Simulation summary

We ran DFT-PBEsol on Al1 Co1 Ni1 Rh2 Ti3 (#38) and found that its density is 7.617 g/cm³, its mean distance to the nearest neighbour is 2.572 Å, its lattice constant a is 2.998 Å, its lattice constant b is 8.474 Å, its lattice constant c is 8.479 Å and its mean distance from Al to its 8 nearest neighbours is 2.573 Å.
We ran DFT-r2SCAN on the (010) surface of GaAl2P3 (Imm2) (11.7 Å film) and found that its electron affinity is 4.2 eV.
We ran DFT-PBE on an antimony substitutional on rhenium (Sb_Re) in Cs1 Ga1 O6 Re2 (#123) (1/6 substitution) (remark: doubtful: it includes the strain energy of another functional's geometry) and found that its substitution energy is -0.4 eV.
When Bi2 Ni1 (001) (#12) (5.5 Å slab) is calculated with DFT-PBE, the density of states within about 0.2 eV of the Fermi level is 0.510 states/eV per atom.
We ran DFT-PBE on Al2 Co1 Rh1 (110) (#123) (8.3 Å slab) (remark: doubtful) and found that its spin polarisation near the Fermi level is -10.27 %.
We ran DFT-r2SCAN on In2O3 (Pbca) and found that its computed widest gap near the Fermi level is 1.701 eV and its computed gap between filled and empty levels is 1.701 eV. As measured, In2O3 (cubic bixbyite, Ia-3) has a band gap of 2.9 eV.
We ran DFT-PBE on ditantalum pentoxide (010) (#65) (13.1 Å slab) and found that its ionization energy is 5.6 eV.
We ran DFT-PBEsol on Ag1 Au5 (110) (#12) (10.9 Å slab) and found that its work function is 5.0 eV.